Calculated properties

DFT (PBEsol) run on TaVS5 [I4mm], at 2 GPa finished: mean atomic volume = 29.9 Å³/atom
DFT (PBEsol) run on K₄PbI₆ [Pbam, orthorhombic], +2% uniaxial strain parallel to [001] finished: mean atomic volume = 41.0 Å³/atom
DFT (PBE) run on ScCdInO₄ [R3m, rhombohedral] finished: mean atomic volume = 14.3 Å³/atom
DFT (r2SCAN) run on LuScSi₂O₇ [C2, monoclinic], (100) plane strained biaxially by +1.2% finished: mean atomic volume = 12.1 Å³/atom
EAM (force field) run on TaCo [Pm3̄m, cubic] (remark: not the ground state) finished: mean atomic volume = 14.1 Å³/atom
DFT (PBEsol) run on HgZnAsBr [R3m] finished: mean atomic volume = 28.9 Å³/atom
PBE+D3(BJ) run on RbLaS2 [R-3m], -0.8% uniaxial strain along [0001] finished: mean atomic volume = 30.0 Å³/atom [expt.: unstrained RbLaS2 (R-3m): volume = 30.54 Å³/atom (293 K, diffraction)]
SevenNet-l3i5 (machine-learned potential) run on InGa₂AlO₆ [Cm, monoclinic], (010) plane strained biaxially by +0.75% finished: mean atomic volume = 11.7 Å³/atom